Computed values

With HSE12s, we obtain for GaCa2Sr (P4/mmm) (remark: without LO-TO splitting) a highest Γ-point phonon frequency of 165 cm^-1.
Calculations on Al3PtBa (I4mm) (on the lattice of BaPtSi3) with hybrid DFT (HSE06) (remark: without LO-TO splitting) yield a highest Γ-point phonon frequency of 357 cm^-1.
With r2SCAN+D3(BJ), we obtain for AlInSe2Te (Cm) (-1.6% biaxial strain in the (001) plane) (remark: without LO-TO splitting) a highest Γ-point phonon frequency of 333 cm^-1.
Calculations on strontium orthostannate (Sr2SnO4) (Pbam) with DFT (r2SCAN) (remark: without LO-TO splitting) yield a highest Γ-point phonon frequency of 604 cm^-1.
Calculations on Na3ClBr2 (P-3m1) with DFT (r2SCAN) (remark: without LO-TO splitting) yield a highest Γ-point phonon frequency of 217 cm^-1.
With DFT (r2SCAN), we obtain for 15R-zinc sulfide (remark: without LO-TO splitting) a highest Γ-point phonon frequency of 341 cm^-1. When ZnS (F-43m) is measured, the highest zone-centre phonon is 276.9 cm⁻¹ (inelastic neutron scattering at room temperature).
Calculations on Cs2TeCl4I2 (I4/m) with DFT (PBEsol) (remark: without LO-TO splitting) yield a highest Γ-point phonon frequency of 258 cm^-1.
With rVV10, we obtain for GdHAt2 (P63/mmc) (remark: without LO-TO splitting) a highest Γ-point phonon frequency of 807 cm^-1.